DFT results

DFT-r2SCAN run on BeNiTa in No. 63 finished: largest atomic magnetic moment = 0.35 μB, magnetization = 0.25 T, absolute spin polarisation at the Fermi level = 22 %, energy of the lowest non-ferromagnetic order relative to the ferromagnetic state = 4.8 meV per magnetic atom
DFT-r2SCAN run on TiLuGe in No. 139, no spin finished: density = 8.22 g/cm³, cohesive energy of the solid = 5.02 eV atom⁻¹, density of states at the Fermi level = 1.155 per eV per atom
DFT-r2SCAN run on LiCuGa2Se4 in I-4 finished: density = 4.87 g/cm³, ΔE vs. competing phases = 5 meV per atom, cohesive energy of the solid = 3.47 eV atom⁻¹
DFT-HSE06 run on ThNF in No. 166 finished: calculated energy band gap = 3.27 eV; vs experimental value: band gap = 3.0 eV (approximate experimental value)
r2SCAN+rVV10 run on TlSbS₂ in No. 166 finished: density = 6.36 g/cm³, ΔE vs. competing phases = 45 meV per atom, cohesive energy of the solid = 3.20 eV atom⁻¹; vs experimental value: TlSbS2 (weissbergite, P-1): density = 5.79 g/cm³
DFT-r2SCAN run on Pd₃FeMn₂Sb₃ in No. 44 finished: density = 7.95 g/cm³, ΔE vs. competing phases = 59 meV per atom, cohesive energy of the solid = 3.81 eV atom⁻¹, density of states at the Fermi level = 0.21 per eV per atom
DFT-r2SCAN run on RbAl(SO4)2 in P-3 finished: magnetization M = 0.00 Bohr magnetons per atom
DFT-PBE run on Ir₇LaCa in No. 166 finished: V/N = 18.1 Å^3/atom
DFT-r2SCAN run on Ti2Ni2GeSi in P-4m2 finished: magnetization M = 0.00 Bohr magnetons per atom
DFT-r2SCAN run on LaCs₃Br₆ in No. 14 finished: density = 3.64 g/cm³, ΔE vs. competing phases = 19 meV per atom, cohesive energy of the solid = 3.56 eV atom⁻¹
DFT-r2SCAN run on YFeO2 in R-3m finished: density = 4.70 g/cm³, cohesive energy of the solid = 6.16 eV atom⁻¹
DFT-r2SCAN run on ordered Ta₀.₅Nb₀.₅Be₂ in No. 71 finished: density = 7.47 g/cm³, ΔE vs. competing phases = 26 meV per atom, cohesive energy of the solid = 5.15 eV atom⁻¹, density of states at the Fermi level = 0.32 per eV per atom
DFT (HSE06) run on MnBeF₄ in No. 88, start: HSE06 finished: HSE06 band gap before the G0W0 quasiparticle correction = 6.49 eV
DFT-r2SCAN run on AlMo₂Nb(001) in No. 131, another cut finished: work function = 3.86 eV
DFT-r2SCAN run on GaCoFe₂ in No. 123 finished: V/N = 12.0 Å^3/atom; vs experimental value: GaCoFe2 (Fm-3m): volume = 11.99 Å³/atom (diffraction)
r2SCAN+U run on Cr₂O₅ in No. 59 finished: density = 3.30 g/cm³, ΔE vs. competing phases = 78 meV per atom
r2SCAN+U run on Cs4FeCr3O8 in P-4 finished: calculated energy band gap = 0.00 eV
r2SCAN+rVV10 run on CdBiS₂Br in No. 12 finished: V/N = 24.8 Å^3/atom; vs experimental value: volume = 24.94 Å³/atom (293 K, diffraction)
PET-MAD corrected by r2SCAN, by classical dynamics at 300 K run on CsTa₃O₁₂Se₂ in No. 164 finished: linear thermal expansivity at 300 K by molecular dynamics using an interatomic potential corrected by density functional theory = 13.2 ppm/°C
vdW-DF3-opt2 run on Au₄Mg₂Ho in No. 139 (remark: 4f moments left out) finished: magnetization M = 0.00 Bohr magnetons per atom
DFT-HSE06 run on W₂NaRb₃O₈ in No. 164 finished: calculated energy band gap = 6.49 eV
r2SCAN+U+rVV10 run on BaFeAlO4 in P63 finished: formation energy from the elements = -2.72 eV atom⁻¹
AFQMC on cohesion (with the RPA's size correction) run on antiperovskite Mg₃PN finished: E_coh (AFQMC) = 3.51 eV atom⁻¹, ratio of the correlation contribution to the total cohesive energy = 44 %
DFT-r2SCAN run on BaMgSe2 in R-3m finished: formation energy from the elements = -1.81 eV atom⁻¹